Simulation summary

HSE06 predicts that Al₂As₃Ga₂Sb (space group Cmm2) has a calculated band gap of 1.18 eV. PBEsol gives a (001)-oriented surface of Mn₂NiPt₆ (space group Fmmm) (d_slab = 11.6 Å) (remark: not the ground state) a calculated band gap of 0.00 eV. In experiments on bulk GeS3Sn (P21/c), the band gap is 2.23 eV. LDA predicts that a 2D sheet of GeS₃Sn (space group P2₁/c) (1L) has a calculated band gap of 1.88 eV. vdW-DF3-opt2 predicts that GeIrLaN (space group P4/nmm) has a calculated band gap of 0.00 eV. HSE06@PBE predicts that the (010) surface of Ga2AlPAs2 (space group Imm2) (5.9 Å film) has a calculated band gap of 0.94 eV. HSE06 predicts that a (101)-oriented surface of Co₅Mn (space group P4/mmm) (d_slab = 4.7 Å) has a calculated band gap of 0.00 eV. r²SCAN gives a (110)-oriented surface of Ag₈ScZn₂ (space group C2/m) (d_slab = 4.0 Å) a calculated band gap of 0.00 eV. HSE06 gives the (110) surface of V5Mo4 (space group I4/mmm) (19.3 Å film) a calculated band gap of 0.00 eV. HSE06 gives a (100)-oriented surface of Al₄Fe₃ (space group I4/mmm) (d_slab = 4.5 Å) a calculated band gap of 0.00 eV. HISS gives a 2D sheet of HfS₆Sn₂ (space group P-31m) (2-layer-thick film) a calculated band gap of 2.30 eV. HSE06 predicts that Pt₂RhSc (space group C2/m) has a calculated band gap of 0.00 eV. r²SCAN gives a (001)-oriented surface of Ir₂Lu₅ (space group C2/c) (d_slab = 7.0 Å) a calculated band gap of 0.00 eV.